DFT results

crystal, space group, case, method, cell volume per atom [A^3/atom], measured
HfZr2NbO8, "Pmm2, #25", -1.5% uniaxial strain parallel to [100], PBE, 11, -
Pt2AgZn, "Pmmm, #47", +1% (100) biaxial strain, PET-MAD-S 1.6 (machine-learned potential), 16, -
In2NSb, "P-4m2, #115", -, PET-MAD-S 1.6 (machine-learned potential), 24, -
AgSbCrO4, "Imma, #74", -, PBE+U, 14, -
fluorite TiO2, Fm-3m, at 6 GPa, LDA, 9, TiO2 (P42/mnm) at ambient pressure: volume 10.38 Å³/atom (diffraction)
TiWO5, "Pm, #6", -2% (001) biaxial strain, PBEsol, 12, -
La3Sn, "Pm-3m, #221", -, PBEsol, 30, volume 33.65 Å³/atom (diffraction)
Sr2NbVO7, "Cmc21, #36", -, PBE+U, 14, -
Ce2TiO6, "P-3m1, #164", -, PBEsol, 12, -
SnPbGe2, P-4m2, -, SCAN, 30, -
gold diantimonide (AuSb2), "Fm-3m, #225", -, PBE, 27, volume 24.57 Å³/atom (diffraction)
NiFe, "R-3m, #166", +1% (0001) biaxial strain, PET-OMat-S (machine-learned potential), 11, unstrained NiFe (P4/mmm): volume 11.49 Å³/atom (diffraction)
WMo3S3Se5, "P3m1, #156", +0.8% (0001) biaxial strain, GFN1-xTB (tight binding), 19, -
CoNi3SiGe3, "Pm, #6", -, PBE, 13, -
V, Im-3m, -, WC, 13, volume 13.83 Å³/atom (diffraction)
GeSi3O8, Cmmm, -, MACE-MPA-0 (machine-learned potential), 8, -